Calculated properties

At the r2SCAN+D4 level, CuCl<sub>2</sub> [C2/c, No. 15] shows a V/N of 20.6 Å^3/atom. When CuCl2 (C2/m) is measured, the volume is 21.92 Å³/atom (diffraction).

According to r2SCAN, Pb2PdTeO6 [R-3] has a V/N of 13.7 Å^3/atom.

At the r2SCAN level, K2CaTa2O7 [I4/mmm] shows a V/N of 14.1 Å^3/atom.

According to r2SCAN+U, Co<sub>3</sub>NaF<sub>8</sub> [P-1, No. 2] has a V/N of 12.0 Å^3/atom.

At the r2SCAN+U level, Mn<sub>3</sub>Tl<sub>2</sub>F<sub>12</sub> [R-3m, No. 166] shows a V/N of 15.1 Å^3/atom.

According to PBE, ErLaO<sub>3</sub> [Pnma, No. 62] has a V/N of 15.2 Å^3/atom. As measured, ErLaO3 (Pnma) has a volume of 15.00 Å³/atom (diffraction).

At the LDA level, VSb<sub>2</sub> [I4/mcm, No. 140] shows a V/N of 19.1 Å^3/atom. As measured, it has a volume of 20.18 Å³/atom (293 K, diffraction).

According to r2SCAN, Nb<sub>5</sub>Na<sub>3</sub>O<sub>10</sub> [Amm2, No. 38] has a V/N of 12.3 Å^3/atom.

At the r2SCAN+U+rVV10 level, CrCl<sub>2</sub> [Immm, No. 71] shows a V/N of 25.9 Å^3/atom. When CrCl2 (Pnnm) is measured, the volume is 23.00 Å³/atom (diffraction).

According to r2SCAN, SnPb<sub>2</sub>F<sub>6</sub> [Imm2, No. 44] has a V/N of 17.4 Å^3/atom.

At the r2SCAN level, GdBS3 [P-1] shows a V/N of 21.2 Å^3/atom.

According to r2SCAN+U, FeCoMg<sub>2</sub>O<sub>4</sub> [Imma, No. 74] has a V/N of 9.6 Å^3/atom.